Au3In2 in P-3m1 (+2% biaxial strain in the (0001) plane) was studied in r²SCAN, where its D(E) averaged from about 0.2 eV below to about 0.2 eV above E$_{F}$ equals 0.263 states/eV per atom, its strain energy equals 7.773 meV atom⁻¹ and its average in-plane stress (tensile positive) equals 2.894 GPa.
Within Tersoff (force field), 2H-silicon carbide is found to have a V/N of 10.4 Å³/atom. When it is measured, the volume is 10.34 Å³/atom (diffraction).
orthorhombic tridymite (silica) in C222$_{1}$ ((001) plane strained biaxially by +2.4%, remaining dimensions unchanged) was studied in HSE06@PBE, where its calculated minimum direct energy gap equals 7.247 eV. Measurements on unstrained SiO2 (P42/mnm) find an optical gap of 8.75 eV (single crystal, 290 K, optical absorption threshold).
Within SevenNet-0+D3(BJ) (machine-learned potential), HfZrTi$_{2}$O$_{8}$ in I$\bar{4}$m2 is found to have a heat of formation of -3.21 eV/atom.